{"formula": "TiGeO4", "sg": "Cm", "xc": "MACE-MPA-0 (machine-learned potential)", "mean atomic volume [Å3/atom]": 12}
{"formula": "hexagonal YbCsS2", "sg": "P63/mmc", "xc": "DFT (PBEsol)", "elastic constant C33 [GPa]": 97.95, "elastic constant C44 [GPa]": 27.36, "ν_VRH": 0.249, "longitudinal sound velocity vl (polycrystalline) [km/s]": 3.897, "transverse wave speed cT in a polycrystalline solid [km/s]": 2.252, "θD from elastic constants [K]": 248.4}
{"formula": "rhombohedral GaAl3Ge4Se4", "sg": "R-3m", "xc": "rVV10", "energy relative to the ordered Pm structure [meV per atom]": -1.266, "Hill-averaged shear modulus GH [GPa]": 20.11, "isotropic Young's modulus in the Voigt–Reuss–Hill (VRH) scheme [GPa]": 50.82, "maximum zone-centre vibrational frequency of the computational cell [cm^-1]": 375.4, "ν_VRH": 0.264}
{"formula": "NiAg4", "sg": "Immm", "case": "on the lattice of AuAg4", "xc": "HSE06 hybrid DFT", "DOS near EF (about ±0.2 eV) [states/eV per atom]": 0.331}
{"formula": "orthorhombic Sn3CdZn2Sr3Ba3", "sg": "Imm2", "xc": "PET-OMAD-S (machine-learned potential)", "E_form [eV/atom]": -0.5}
{"formula": "monoclinic cobalt monogermanide", "sg": "C2/m", "xc": "DFT (PBEsol)", "E_form [eV/atom]": -0.3}
{"formula": "monoclinic VNa2S2F", "sg": "C2/m", "case": "at 16 GPa", "xc": "r2SCAN meta-GGA", "DOS near EF (about ±0.4 eV) [states/eV per atom]": 0.273, "maximum local spin moment [Bohr magnetons]": 1.434}
{"formula": "BaZrO3", "sg": "I4/mcm", "xc": "HSE06@PBE", "calculated electronic band gap [eV]": 5.0, "observed": "BaZrO3 (cubic perovskite, Pm-3m): band gap = 5.3 eV"}
{"formula": "tetragonal Mo5W4Nb", "sg": "P4/mmm", "case": "uniaxial strain ∥ [001]: +2%", "xc": "DFT (PBEsol)", "DOS near EF (about ±0.2 eV) [states/eV per atom]": 0.611, "σ_uniaxial (tensile > 0) [GPa]": 8.226}
{"formula": "tetragonal Al2CuNi", "sg": "P4/mmm", "xc": "DFT-LDA", "mean atomic volume [Å3/atom]": 12}
{"formula": "monoclinic SnGePb4", "sg": "Cm", "case": "uniaxial strain ∥ [010]: -3%", "xc": "WC", "DOS near EF (about ±0.2 eV) [states/eV per atom]": 0.223}
{"formula": "cubic ZnIrCrTi", "sg": "F-43m", "xc": "DFT (PBEsol)", "ν_VRH": 0.295, "longitudinal sound velocity vl (polycrystalline) [km/s]": 5.442, "transverse wave speed cT in a polycrystalline solid [km/s]": 2.932, "θD from elastic constants [K]": 406.5}
{"formula": "γ′-Co3Ti", "case": "under biaxial strain of +3% in the (110) plane, other dimensions fixed", "xc": "DFT (PBEsol)", "total magnetic moment per atom [μB per atom]": 0.7}
{"formula": "monoclinic Ca3La6BC2Pb3", "sg": "C2/m", "xc": "DFT (PBEsol)", "DOS near EF (about ±0.4 eV) [states/eV per atom]": 0.475}
{"formula": "CuBC4N4", "sg": "P-43m", "xc": "v2-sregTM", "electron effective mass m* [m_e]": 2.55}
{"formula": "hexagonal AuAgNa2Se2", "sg": "P-6m2", "case": "fixed Na2AgAuTe2 cell", "xc": "SCAN", "DOS near EF (about ±0.2 eV) [states/eV per atom]": 0.052}
{"formula": "hexagonal Zn2CuSr2Sb3", "sg": "P63/mmc", "case": "at 0.5 GPa", "xc": "vdW-DF2", "mean atomic volume [Å3/atom]": 30}
{"formula": "orthorhombic V2Co4Si3Ge", "sg": "Amm2", "xc": "DFT (PBEsol)", "remark": "doubtful", "total magnetic moment per atom [μB per atom]": 0.0}
{"formula": "L12 Ni3Pt", "case": "shear strain of +3.6% between the [110] and [001] directions", "xc": "DFT-LDA", "DOS near EF (about ±0.2 eV) [states/eV per atom]": 1.667, "average Fermi velocity [10⁵ m/s]": 2.484, "spin polarisation near the Fermi level [%]": -54.92, "maximum local spin moment [Bohr magnetons]": 0.620, "energy relative to the unstrained structure [meV per atom]": 7.347, "σ_shear [GPa]": 5.787}
{"formula": "monoclinic vanadium(III) iodide", "sg": "C2/m", "xc": "DFT-LDA", "maximum local spin moment [Bohr magnetons]": 1.938}
{"formula": "tetragonal PdRu3Zr8", "sg": "P4/mmm", "xc": "HSE06 hybrid DFT", "E_form [eV/atom]": -0.5}
{"formula": "monoclinic GaAlNa4F10", "sg": "C2/m", "case": "shear strain of +5.4% between the [100] and [010] directions", "xc": "CAM-B3LYP", "calculated direct gap Eg,dir [eV]": 11.41, "median photon energy of the optical transitions [eV]": 21.76}
{"formula": "rhombohedral ZnCu2CdSc4", "sg": "R-3m", "case": "+0.75% equibiaxial strain in (0001)", "xc": "BEEF-vdW", "DOS near EF (about ±0.2 eV) [states/eV per atom]": 0.962}
{"formula": "trigonal Al2In3BP6", "sg": "P3m1", "case": "at 1.5 GPa", "xc": "DFT (PBEsol)", "mean atomic volume [Å3/atom]": 21}
{"formula": "orthorhombic strontium hafnium oxide", "sg": "Cmcm", "case": "uniaxial strain ∥ [100]: -2%", "xc": "mBEEF", "calculated direct gap Eg,dir [eV]": 3.963, "observed": "SrHfO3 (Pnma): band gap = 6.1 eV (film, spectroscopic ellipsometry)"}
{"formula": "Fe3CoAl4", "sg": "P4/mmm", "xc": "rMS-RPBEl", "total magnetic moment per atom [μB per atom]": 0.2}
{"formula": "monoclinic SeBr3", "sg": "Cm", "xc": "HSE06+D3", "mean distance d_avg of the 5 nearest atoms from the Se site [Å]": 2.533}
{"formula": "orthorhombic Zr2AlAgO6", "sg": "Pmm2", "xc": "vdW-DF-cx", "remark": "doubtful: it includes the strain energy of another functional's geometry", "E_form [eV/atom]": -2.7}
{"formula": "tetragonal silicon(IV) oxide", "sg": "I41/amd", "case": "uniaxial strain ∥ [100]: +1%", "xc": "DFT (PBEsol)", "energy relative to the unstrained structure [meV per atom]": 0.712, "σ_uniaxial (tensile > 0) [GPa]": 1.140}
{"formula": "tetragonal SnPt2Ca5", "sg": "I4/mcm", "xc": "DFT (PBEsol)", "remark": "without LO-TO splitting", "highest optical phonon frequency at Γ [cm^-1]": 222}
{"formula": "tetragonal AgPt2Fe", "sg": "P4/mmm", "case": "fixed FePt2Zn cell", "xc": "DFT (PBEsol)", "nearest-neighbor distance averaged over all atoms [Å]": 2.601, "mean distance d_avg of the 12 nearest atoms from the Ag site [Å]": 2.764}
{"formula": "tetragonal AgPt6Zr", "sg": "P4/mmm", "xc": "HSE06 hybrid DFT", "calculated electronic band gap [eV]": 0.0}